Computed values

| compound | symmetry | case | theory | volume [Å³/atom] | expt. |
|---|---|---|---|---|---|
| Au2InGa2Sn | R3m, no. 160 | - | r²SCAN+rVV10 | 21.3 | - |
| ScNbN2 | P63/mmc, no. 194 | - | PBE | 10.9 | - |
| CsBePS4 | I-4, no. 82 | - | r²SCAN+rVV10 | 25.2 | - |
| SrTbAl4 | Pmma | - | r2SCAN | 21.6 | - |
| TlGaSi3As4 | C2/m | - | r²SCAN+rVV10 | 25.4 | - |
| Li3CaAlTe2Se2 | Pnma, no. 62 | - | r²SCAN+rVV10 | 25.8 | - |
| Th2Ru2In | P4/mbm, no. 127 | - | r2SCAN | 22.4 | - |
| DyFeSi | P4/nmm | - | PBEsol | 17.0 | - |
| NaPb3 | Pm-3m, no. 221 | - | r²SCAN+rVV10 | 28.6 | volume = 29.13 Å³/atom (diffraction) |
| LaCoAl4 | Pmma, no. 51 | - | r2SCAN | 18.1 | volume = 18.40 Å³/atom (diffraction) |
| TiNbPd8 | R-3m | - | r2SCAN | 15.0 | - |
| Ni2Cu2Be3Ge | P4/mmm, no. 123 | - | r2SCAN | 10.3 | - |
| orthorhombic potassium magnesium trichloride | - | - | r²SCAN+rVV10 | 23.6 | - |
| CsHoAl4C4 | P-3m1, no. 164 | - | r2SCAN | 14.7 | - |
| Na3Y2Th | P-3m1 | - | r2SCAN | 34.4 | - |
| Co20Ga3B6 | Fm-3m, no. 225 | - | r2SCAN | 9.8 | - |
| CdBrCl | P2/m, no. 10 | - | r²SCAN+rVV10 | 26.8 | - |
| CsRb4F5 | I4/m, no. 87 | - | r2SCAN | 23.4 | - |
| Gd2Pt | Pnma, no. 62 | - | r2SCAN | 25.7 | volume = 25.52 Å³/atom (diffraction) |
| Ba3NiCu | P-6m2, no. 187 | - | r²SCAN+rVV10 | 38.7 | - |
| enargite-type copper selenophosphate | - | - | r2SCAN | 20.4 | volume = 20.45 Å³/atom (diffraction) |
| VMo2S4 | C2/m, no. 12 | - | r2SCAN | 16.5 | volume = 16.03 Å³/atom (diffraction) |
| NiGa2 | P4/mmm, no. 123 | - | r2SCAN | 14.9 | - |
| La2IrSi | I4/mmm | no spin | r²SCAN+rVV10 | 23.8 | - |